First-principles data

compound	space group	system	lab value	theory	remark	result
Ba₂SrSb₂	P3̄m1, no. 164	-	-	EV93	-	hole mass (harmonic mean over directions) 0.335 m_e
InAl₂As₂Sb	Cm, no. 8	-	-	mBEEF	-	hole mass (harmonic mean over directions) 0.193 m_e
C₂H₆Cl₅SeTa	Cmc2₁, no. 36	-	-	LDA	-	hole mass (harmonic mean over directions) 4.211 m_e
In3Al2P4As	R3m	-	-	SOGGA11	-	hole mass (harmonic mean over directions) 0.197 m_e
21H-SiC	P3m1, no. 156	+2% (0001) biaxial strain	unstrained SiC (phase not stated): hole mass 1 m_e (mean value)	PBEsol	-	hole mass (harmonic mean over directions) 0.571 m_e; energy relative to the unstrained cell 14.70 meV/atom; mean in-plane stress, positive in tension 10.96 GPa
C₃H₃BrN₂O₃	P2₁/m, no. 11	-	-	r²SCAN+D3(BJ)	doubtful	hole mass (harmonic mean over directions) 2.805 m_e
YbBr₂	P3̄m1, no. 164	-	-	rVV10	doubtful: two programs disagree under rVV10	hole mass (harmonic mean over directions) 5.609 m_e
C26H26Br2N2O3	P-1	-	-	r²SCAN+D3(BJ)	doubtful	hole mass (harmonic mean over directions) 2.501 m_e
Ba3SrGe2O6	P-3m1	-	-	PBEsol	-	hole mass (harmonic mean over directions) 1.001 m_e
SrGe₂Br₆	C2/m, no. 12	-	-	LDA	-	hole mass (harmonic mean over directions) 1.021 m_e
InAl2P3	C2/m	at 1 GPa	-	r2SCAN	doubtful	hole mass (harmonic mean over directions) 0.364 m_e
BaP2HfO6	R-3	-	-	PBEsol	-	hole mass (harmonic mean over directions) 0.848 m_e; shear modulus (Hill average) 37.32 GPa; Young's modulus (Hill average) 94.64 GPa; elastic constant C11 132.9 GPa; elastic constant C12 24.06 GPa
InAlP₂	P3m1, no. 156	-	-	AK13	-	hole mass (harmonic mean over directions) 0.450 m_e
SrHfGe2O6	F-43m	-	-	r²SCAN+rVV10	doubtful	hole mass (harmonic mean over directions) 1.329 m_e
MgZn₃Se₄	P4̄3m, no. 215	using the MgZn₃Po₄ cell parameters	-	r2SCAN	-	hole mass (harmonic mean over directions) 0.264 m_e; elastic constant C11 29.13 GPa; elastic constant C12 -3.07 GPa; elastic constant C44 -19.23 GPa
BaGaBO4	Pnma	-	-	PBEsol	doubtful: two programs disagree under PBEsol	hole mass (harmonic mean over directions) 2.326 m_e
C₈H₄N₂	P2₁/c, no. 14	-	-	non-SCC DFTB+LJ (tight binding)	doubtful	hole mass (harmonic mean over directions) 9.310 m_e
PbZrO3	Amm2	+1.5% uniaxial strain along [001], other dimensions held	-	r2SCAN	-	hole mass (harmonic mean over directions) 0.630 m_e; energy relative to the unstrained cell 1.807 meV/atom; uniaxial stress, positive in tension 2.568 GPa
Sc₂In₂P₃F₃	C2, no. 5	-1.5% uniaxial deformation along [010]	-	r2SCAN	-	hole mass (harmonic mean over directions) 1.389 m_e; energy relative to the unstrained cell 0.602 meV/atom; uniaxial stress, positive in tension -0.592 GPa
MgPb3Se2Te2	Cmm2	-	-	TASK	doubtful	hole mass (harmonic mean over directions) 0.203 m_e
Sr4N2FCl	R-3m	-	-	PBEsol	doubtful	hole mass (harmonic mean over directions) 2.542 m_e
LuScO3	R3m	-	-	r2SCAN	-	hole mass (harmonic mean over directions) 0.970 m_e
CdAl2O4	Imma	-	-	r2SCAN	-	hole mass (harmonic mean over directions) 1.139 m_e
NaLi₂MoF₆	R3̄, no. 148	-	-	MS1	doubtful	hole mass (harmonic mean over directions) 9.302 m_e
scheelite-type KTcO₄	I4₁/a, no. 88	+1.6% (001) biaxial strain	-	rSCAN	doubtful	hole mass (harmonic mean over directions) 5.179 m_e
KNaTlPO4	I-4	-	-	PBEsol	doubtful	hole mass (harmonic mean over directions) 1.298 m_e
orthorhombic CsPbBr3	Pnma	-	hole mass 0.26 m_e (angle-resolved photoelectron spectroscopy)	WC	-	hole mass (harmonic mean over directions) 1.563 m_e
GaSF	P3m1	-	-	vdW-DF2	-	hole mass (harmonic mean over directions) 1.775 m_e
Ca₂Zr₃O₈	C2/m, no. 12	-	-	PBEsol	doubtful	hole mass (harmonic mean over directions) 1.952 m_e
Ca₄TiSiO₈	Cmmm, no. 65	-	-	r2SCAN	doubtful	hole mass (harmonic mean over directions) 1.394 m_e
MgAlGaHfO₆	R3, no. 146	-	-	PBEsol	doubtful	hole mass (harmonic mean over directions) 2.674 m_e
CsCaClBr₂	Cmcm, no. 63	-	-	TASK	-	hole mass (harmonic mean over directions) 1.380 m_e